GGA-PBEsol gives hexagonal Cu<sub>2</sub>La (#191) a lattice constant a of 4.270 Å and a lattice constant c of 3.772 Å. Experiment gives it a = 4.346, c = 3.82 Å (300 K, powder X-ray diffraction).
r2SCAN meta-GGA predicts that F substituting for O in TiO2 (P3121) (1 in 18) has a lattice constant a of 5.734 Å, a lattice constant c of 6.292 Å, a mean distance from the doped site to its 2 nearest neighbours of 1.941 Å and a change in volume per atom of 0.917 %.
r2SCAN meta-GGA gives Y2ZnS4 (Fd-3m) a lattice constant a of 10.97 Å.
rVV10 predicts that hexagonal MoSeTe (#187) has a lattice constant a of 3.474 Å and a lattice constant c of 13.66 Å.
GGA-PBEsol gives the point defect Cl<sub>N</sub> (site 2 of 2) in orthorhombic Hf<sub>5</sub>CN<sub>4</sub> (#71) (25% Cl-doped) a lattice constant a of 3.247 Å, a lattice constant b of 4.401 Å, a lattice constant c of 20.77 Å, a mean distance from the doped site to its 6 nearest neighbours of 2.957 Å and a change in volume per atom of 29.03 %.
GGA-PBEsol gives the point defect Sn<sub>Bi</sub> in half-Heusler BiCoZr (1 of 8 replaced) a lattice constant a of 6.133 Å, a mean distance from the doped site to its 4 nearest neighbours of 2.642 Å and a change in volume per atom of -0.331 %.
GGA-PBEsol gives P substituting for Te in Zn2SeTe (P3m1) (1 in 9) a lattice constant a of 4.086 Å, a lattice constant c of 6.787 Å, a mean distance from the doped site to its 4 nearest neighbours of 2.297 Å and a change in volume per atom of -2.329 %.
r2SCAN meta-GGA gives Ta substituting for W (site 1 of 4) in TiW7 (Cmmm) (7.14% Ta) a lattice constant a of 3.174 Å, a lattice constant b of 4.499 Å, a lattice constant c of 17.96 Å, a mean distance from the doped site to its 8 nearest neighbours of 2.769 Å and a change in volume per atom of 0.687 %.